{"formula": "CrMn6CdO12", "sg": "No. 148", "xc": "PBE+U", "magnetic moment [μB per atom]": 1.30}
{"formula": "hcp iron", "sg": "No. 194", "xc": "TPSS", "remark": "doubtful", "volume [Å³ per atom]": 9.9, "measured": "Fe (Im-3m): volume = 11.84 Å³/atom (diffraction)"}
{"formula": "CuNiCo", "sg": "No. 44", "xc": "GGA-PBEsol", "lattice constant a [Å]": 2.461, "lattice constant b [Å]": 3.519, "lattice constant c [Å]": 7.410, "density [g/cm³]": 9.374, "mean distance to the nearest neighbour [Å]": 2.450, "shortest distance from Cu to its first shell of neighbours [Å]": 2.449}
{"formula": "ordered Sn0.4Ge0.2Si0.4", "sg": "No. 44", "case": "+1.2% strain applied along the [100] axis", "xc": "PET-OMAD-S (machine-learned potential)", "energy relative to the unstrained cell [meV/atom]": 0.757, "uniaxial stress, positive in tension [GPa]": 0.776}
{"formula": "Ti3NbO8", "sg": "No. 12", "case": "-2% equibiaxial strain in (001)", "xc": "GGA-PBEsol", "energy relative to the unstrained cell [meV/atom]": 7.988, "mean in-plane stress, positive in tension [GPa]": -5.774}
{"formula": "AlGaO3", "sg": "No. 8", "case": "(001) plane strained biaxially by -4.5%, remaining dimensions unchanged", "xc": "HSE06@PBE", "calculated band gap [eV]": 5.82, "measured": "AlGaO3 (alloy, R-3c): band gap = 6.45 eV (film, XPS energy-loss onset)"}
{"formula": "Al2GaInPAs3", "sg": "No. 38", "xc": "HSE06@PBE", "calculated band gap [eV]": 1.23}
{"formula": "RuTiSr2O6", "sg": "No. 127", "xc": "GGA-PBEsol", "magnetic moment [μB per atom]": 0.14}